Q: What does HSE06 with spin-orbit coupling, on the junction's k-mesh give for tetragonal SnO$_{2}$ (I-42d, No. 122)?
A: The calculated energy gap E$_{g}$ of the crystal forming the junction (spin-orbit interaction included) is 4.01 eV.

Experiment gives Cu2ZnSiS4 (α, orthorhombic) a density of 3.94 g/cm³ (experimental density).
Task: estimate the r²SCAN result for stannite Cu$_{2}$ZnSiS$_{4}$ (I-42m, No. 121).
Answer: density 4.05 g/cm³, formation energy ΔE$_{cp}$ relative to the most competing phases -13 meV per atom and cohesive energy 3.88 eV atom⁻¹

Q: What does r2SCAN, from the optical spectrum give for Ca5Cd2 (Ibam)?
A: The plasma frequency of the conduction electrons is 2.62 eV.

Q: What does r2SCAN+rVV10 give for rhombohedral Sc$_{2}$(CN$_{2}$)$_{3}$ (R-3c, No. 167)?
A: The V/N is 13.3 Å³ per atom.

Task: estimate the r²SCAN result for the (118) surface of Ca2ScPt7P3 (I-4m2).
Answer: surface energy 1.33 J/m^2

Task: estimate the PBEsol result for Zr$_{2}$TlC MAX phase.
Answer: resistivity of a square wire of width 8 nm at 300 K, including spin-orbit coupling 23.9 micro-ohm cm

Q: What does r²SCAN give for the tetragonal HfAu(110) surface (P4/mmm, No. 123)?
A: The surface energy is 1.59 J/m^2.

Q: What does Boltzmann equation in r2SCAN, with Bi's mass set to 40 give for mullite-type Bi$_{2}$Al$_{4}$O$_{9}$ (temperature: 300, mass of: Bi, mass: 40.0)?
A: The average lattice thermal conductivity at 300 K (BTE, r2SCAN) with the atomic mass of one element changed is 10.49 W/(m K), the maximum directional κ$_{L}$ at 300 K from the r2SCAN phonon Boltzmann transport equation with one element's mass modified is 12.21 W/(m K), the lowest directional κ$_{L}$ at 300 K (r2SCAN, phonon BTE, mass of one element altered) is 8.45 W/(m K), the κ$_{L}$,max/κ$_{L}$,min at 300 K (r²SCAN, BTE, mass of one element modified) is 1.44, the mean phonon thermal conductivity of the isotopically pure crystal at 300 K from the Boltzmann transport equation in r2SCAN, with the mass of one element altered is 10.54 W/(m K) and the mean relative phonon linewidth at 300 K (BTE, r2SCAN, one element's mass changed) is 1.14 %.

Task: estimate the r²SCAN result for CaRh6Si3As (P-6m2).
Answer: E$_{f}$ -0.86 eV atom⁻¹

As measured, LaCuOSe (P4/nmm) has a band gap of 2.8 eV (ZrCuSiAs type) and a band gap of 2.8 eV (powder, diffuse reflectance absorption edge).
Task: estimate the HSE06 result for tetragonal LaCuOSe (P4/nmm, No. 129).
Answer: calculated min. direct gap 2.72 eV and calculated band gap with SOC 2.63 eV

Q: What does r2SCAN+rVV10 give for the rhombohedral Tl$_{3}$AsS$_{3}$(02-21) surface (R3m, No. 160)?
A: The surface energy is 0.35 J/m^2.

Task: estimate the r²SCAN result for the (010) surface of ZrTi3N (Cmcm).
Answer: work function 3.43 eV

Q: What does r²SCAN give for Na2Au3Sn5 (Cmc21)?
A: The shear modulus G is 19 GPa and the Young's modulus is 53 GPa.

Q: What does r²SCAN give for the rhombohedral In$_{6}$WO$_{12}$(0001) surface (R-3, No. 148)?
A: The surface energy is 0.78 J/m^2.

Task: estimate the an optimally tuned hybrid (PBE-based, with a spin-orbit correction) result for monoclinic Zn$_{3}$TeSe$_{2}$ (Cc, No. 9).
Answer: calculated band gap indirectness (E$_{dir}$ − E$_{g}$) from the optimally tuned hybrid 0.00 eV

Task: estimate the r2SCAN0 result for tetragonal Li$_{2}$TiF$_{6}$ (P4$_{2}$/mnm, No. 136).
Answer: high-frequency dielectric constant 2.23, frequency of the lowest-lying optic mode at the zone centre 73 cm-1 and highest Γ-point phonon frequency including LO–TO splitting 746 cm-1

Task: estimate the PBEsol result for monoclinic SrAu$_{2}$Sb$_{2}$ (P2$_{1}$/m, No. 11).
Answer: resistivity of a square wire of width 8 nm at 300 K, including spin-orbit coupling 62.2 micro-ohm cm

When Sm3CuGeS7 (P63) is measured, the band gap is 2.29 eV (hexagonal, approximate).
Q: What does r²SCAN give for Sm3CuGeS7 (P63) (remark: 4f levels left out)?
A: The calculated E$_{gap}$ is 2.01 eV.

Q: What does HSE06 give for rhombohedral CaZr(BO$_{3}$)$_{2}$ (R-3, No. 148) (wavelength: 589)?
A: The n(589 nm, HSE06) is 1.76 and the birefringence at 589 nm from the HSE06 band structure is 0.070.

Task: estimate the HSE06+D3 result for ilmenite-type KSbO$_{3}$.
Answer: magnetization M 0.00 μ_B/atom

Q: What does DD-r2SCANH with spin-orbit coupling give for triclinic In$_{3}$AsSe$_{6}$ (P-1, No. 2)?
A: The calculated E$_{gap}$ is 1.57 eV.

Task: estimate the HSE06 result for Ba3P6O6N8 (P-3).
Answer: calculated min. direct gap 6.11 eV, density 4.42 g/cm³ and formation energy ΔE$_{cp}$ relative to the most competing phases -57 meV per atom

Q: What does HSE06+D3 give for orthorhombic LaSBr (Pbca, No. 61)?
A: The E$_{f}$ is -2.42 eV atom⁻¹.

Q: What does r²SCAN give for the hexagonal Ca$_{2}$Au$_{6}$Si$_{3}$(10-11) surface (P-62m, No. 189)?
A: The work function is 3.98 eV.

Task: estimate the r²SCAN result for tetragonal CaAu$_{2}$O$_{4}$ (I4$_{1}$/a, No. 88).
Answer: r2SCAN λ$_{ep}$ at 0.05 e⁻/atom doping 0.484, logarithmic average phonon frequency ω$_{log}$ at a doping of 0.05 electrons per atom in r2SCAN 22.7 meV, r2SCAN superconducting transition temperature from anisotropic theory with 0.05 added electrons per atom 3.6 K and r2SCAN-calculated critical temperature for superconductivity at an electron doping level of 0.05 per atom 2.3 K

Task: estimate the r2SCAN+rVV10 result for cubic PbSi$_{3}$Te$_{4}$ (Pm-3m, No. 221).
Answer: bulk elastic modulus 52 GPa

Task: estimate the r2SCAN+rVV10 result for hexagonal Cs$_{6}$ScS$_{4}$ (P6$_{3}$mc, No. 186).
Answer: lowest of the three principal plasma energies 0.10 eV, second-largest principal plasma energy ħω_p as a fraction of the largest 0.09, solar-weighted absorptance of a planar surface 88 %, T$_{vis}$ (daylight, 10 nm thick film) 94 %, plasmonic quality factor −ε$_{1}$/ε$_{2}$ at 633 nm 0.00 and reflectance at 633 nm 8 %

Task: estimate the r²SCAN result for orthorhombic BaAg$_{2}$SnS$_{4}$ (I222, No. 23).
Answer: magnetization M 0.00 μ_B/atom

Task: estimate the an optimally tuned hybrid (PBE-based) result for Cu3VSe4 (P-43m).
Answer: short-range HFX fraction α$_{SR}$ (tuned) 21.1 % and spread of the Wannier function used for tuning 2.48 Å²

Q: What does r2SCAN, from the optical spectrum give for monoclinic Sr$_{4}$Ir$_{3}$C$_{5}$ (C2/m, No. 12)?
A: The plasma frequency of the conduction electrons is 2.28 eV.

Q: What does HSE06 with spin-orbit coupling where it matters, over all directions give for defect chalcopyrite ZnGa$_{2}$S$_{4}$?
A: The m$_{e}$* is 0.25 m0.

Task: estimate the r²SCAN result for orthorhombic NbAu (Cmme, No. 67).
Answer: E$_{f}$ -0.14 eV atom⁻¹